DFT results

| Formula | Symmetry | observed | Method | Modulus of elasticity in shear [GPa] | Elastic modulus [GPa] |
|---|---|---|---|---|---|
| hexagonal HgSe$_2$W | P$\bar{6}$m2 | - | r²SCAN+rVV10 | 22 | 57 |
| orthorhombic AlLiSi$_3$ | Pnma | - | r²SCAN | 45 | 113 |
| AlB2-type B$_2$Nb | - | Young's modulus 539 GPa (powder) | r²SCAN | 210 | 510 |
| hexagonal NiPdSi | P$\bar{6}$2m | - | r²SCAN | 71 | 191 |
| orthorhombic AsCa$_2$Se$_2$Y | Immm | - | r²SCAN+rVV10 | 43 | 103 |
| monoclinic BiCsSb | C2/m | - | r²SCAN+rVV10 | 7 | 18 |
| Ti2Ta3 | R-3m | - | r²SCAN+rVV10 | 44 | 121 |
| monoclinic S$_4$TaTi | P2/m | - | r²SCAN+rVV10 | 33 | 81 |
| trigonal OsRe$_{14}$Ru | P3m1 | - | r²SCAN | 190 | 489 |
| monoclinic Al$_2$GeO$_6$Sr | C2/m | - | r²SCAN | 69 | 175 |
| CsMo2O6 | R3m | - | r²SCAN+rVV10 | 42 | 111 |
| rhombohedral InMoO$_2$ | R$\bar{3}$m | - | r²SCAN+U | 43 | 116 |
| tetragonal BaTe$_3$ | P$\bar{4}$2$_1$m | - | r²SCAN | 17 | 42 |
| trigonal BeMg$_2$O$_{11}$Ta$_6$ | P3m1 | - | r²SCAN | 107 | 274 |
| Co2Si3Se3 | R-3 | - | r²SCAN+rVV10 | 92 | 219 |
| trigonal CoCu$_3$O$_6$Rh$_2$ | P$\bar{3}$m1 | - | r²SCAN+U | 53 | 145 |